First-principles data

- B1 SeY: DFT-PBEsol (remark: doubtful) λe-ph 0.781
- face-centered cubic Pd: DFT-r2SCAN λe-ph 0.392, mean free path le of conduction electrons at 300 K 7.859 nm
- body-centered cubic Mo, at 7.5 GPa: DFT-r2SCAN λe-ph 0.410, mean free path le of conduction electrons at 300 K 13.98 nm; vs experiment: Mo (Im-3m) at ambient pressure: electron–phonon coupling constant 0.41 (by McMillan's formula, inverted McMillan formula from Tc and the Debye temperature)
- Na (Im-3m), +4.5% shear strain between [110] and [001]: DFT-PBEsol λe-ph 0.186, mean free path le of conduction electrons at 300 K 38.22 nm; vs experiment: unstrained Na (Im-3m): electron–phonon coupling constant 0.16 (recommended thermodynamic lambda)
- body-centered tetragonal In, +0.5% biaxial strain in the (110) plane: DFT-r2SCAN λe-ph 1.218, mean free path le of conduction electrons at 300 K 7.361 nm; vs experiment: unstrained In (I4/mmm): electron–phonon coupling constant 0.81 (empirical value)
- TiAl intermetallic (Pnma, #62): DFT-PBEsol λe-ph 0.361, mean free path le of conduction electrons at 300 K 5.736 nm
- purple plague (AuAl2) (Fm-3m), at 5 GPa: DFT-r2SCAN λe-ph 0.332, mean free path le of conduction electrons at 300 K 19.52 nm
- B11 AgZr (P4/nmm, #129), +3.6% uniaxial strain along [110]: DFT-PBEsol λe-ph 0.279, mean free path le of conduction electrons at 300 K 8.458 nm
- body-centered cubic V, at 12 GPa: DFT-r2SCAN (remark: doubtful) λe-ph 1.704; vs experiment: V (Im-3m) at ambient pressure: electron–phonon coupling constant 0.6 (empirical, from tunnelling or Tc measurements)
- β-AlCo: DFT-r2SCAN λe-ph 0.056, mean free path le of conduction electrons at 300 K 86.05 nm
- B2 CuZn, at 8 GPa: DFT-PBEsol λe-ph 0.264, mean free path le of conduction electrons at 300 K 19.94 nm
- HfTi3N4 (Cmmm): DFT-PBEsol λe-ph 0.723, mean free path le of conduction electrons at 300 K 3.875 nm
- ZrW2 intermetallic (Fd-3m, #227), -0.5% biaxial strain in the (110) plane: DFT-PBEsol λe-ph 0.218, mean free path le of conduction electrons at 300 K 14.12 nm
- Zr3Al intermetallic (Pm-3m, #221), at 2 GPa: DFT-PBEsol λe-ph 0.399, mean free path le of conduction electrons at 300 K 4.995 nm
- rock-salt LaSe (Fm-3m): DFT-PBEsol λe-ph 0.370, mean free path le of conduction electrons at 300 K 6.863 nm; vs experiment: electron–phonon coupling constant 0.42 (by McMillan's formula, quoted in Table S2 with specific-heat data)
- AlB2-type B2Zr, +0.8% uniaxial strain along [11-20]: DFT-PBEsol λe-ph 0.116, mean free path le of conduction electrons at 300 K 50.04 nm